DFT results

[HSE06+D3] rhombohedral In₂S₅Zn₂ (space group No. 160): calculated VBM–CBM gap = 1.09 eV; vs experimental value: band gap = 2.65 eV (IIIa, 77 K, direct, E perpendicular to c, reflection)
[r2SCANh] diamond-cubic Ge (remark: without LO-TO splitting): highest Γ-point phonon frequency = 303 1/cm; vs experimental value: highest zone-centre phonon = 301 cm⁻¹ (Raman spectroscopy)
[LAK] CsCl-type RhY: unit cell dimension a = 3.477 Å; vs experimental value: a = 3.41 Å (CsCl type, 298 K)
[HSE06] NbMn2 (space group P63/mmc): atomic volume = 16.4 Å³ per atom
[vdW-DF3-opt2] cubic FeO₄V₂ (space group No. 227): atomic volume = 10.4 Å³ per atom; vs experimental value: volume = 10.79 Å³/atom (diffraction)
[RPBE] pyrite-type RhSe₂: atomic volume = 19.2 Å³ per atom; vs experimental value: volume = 17.84 Å³/atom (diffraction)
[PBEsol] hexagonal GaNTi₂ (space group No. 194): atomic volume = 12.7 Å³ per atom
[r2SCAN with independent particles and G0W0's gap, at 589 nm] natisite-type GeLi₂O₅Ti, r²SCAN-relaxed geometry: refractive index = 1.80, double refraction = 0.0771
[B3LYP] Heusler Ni₂SnV: atomic volume = 14.3 Å³ per atom; vs experimental value: volume = 13.74 Å³/atom (diffraction)
[B3LYP] orthorhombic I (remark: it relaxed far from the starting structure): unit cell dimension a = 15.150 Å, b lattice parameter = 4.995 Å, unit-cell parameter c = 10.105 Å; vs experimental value: a = 4.79 Å (oC8, on the paper's own axes)
[optB88-vdW] HgIn2Se4 (space group I-4): unit cell dimension a = 5.936 Å, unit-cell parameter c = 11.719 Å; vs experimental value: a = 5.764, c = 11.8 Å
[revPBE+D3] DyFeO3 (space group Pnma): static dielectric constant κ = 45.9; vs experimental value: static permittivity = 24.2 (along b, 2 K, LCR meter at 27 kHz)
[PBEsol] Ca5(BO3)3F (space group Cm): atomic volume = 12.4 Å³ per atom; vs experimental value: volume = 12.59 Å³/atom (diffraction)
[revPBE] orthorhombic Ba₃Se₇Th (space group No. 44): unit cell dimension a = 5.923 Å, b lattice parameter = 12.723 Å, unit-cell parameter c = 9.733 Å
[optB86b-vdW] hausmannite (Mn₃O₄): formation energy per atom = -1.76 eV/atom; vs experimental value: formation enthalpy = -1387.8 kJ/mol (298 K)
[PBE0] orthorhombic BTi (space group No. 62): net spin moment = 0.00 μ_B/atom
[DD-r2SCANH with spin-orbit coupling] antifluorite GeMg₂, r²SCAN-relaxed geometry: calculated VBM–CBM gap = 0.63 eV; vs experimental value: band gap = 0.53 eV (300 K, indirect)
[HSE06] cubic Laves phase HfMo₂: atomic volume = 17.8 Å³ per atom; vs experimental value: volume = 18.13 Å³/atom (diffraction)
[BLYP] alpha-Li2IrO3 (space group C2/m): atomic volume = 9.6 Å³ per atom
[RPBE] BaGd2ZnO5 (space group Pnma): calculated VBM–CBM gap = 2.68 eV
[revPBE] hexagonal Ca₅FO₁₂P₃ (space group No. 176): atomic volume = 13.3 Å³ per atom; vs experimental value: volume = 12.47 Å³/atom (diffraction)
[MACE-MPA-0 (a learned potential that was trained on PBE), at its own relaxed structure and not DFT's] rhombohedral AsI₃ (space group No. 148): formation energy per atom = -0.20 eV/atom; vs experimental value: formation enthalpy = -58.2 kJ/mol (D0_5, trigonal, 298 K)
[r2SCAN] α-GeS: formation energy per atom = -0.26 eV/atom; vs experimental value: formation enthalpy = -69 kJ/mol (298 K)
[r2SCAN+D3] orthorhombic AgI₂O₈V (space group No. 56): formation energy per atom = -0.94 eV/atom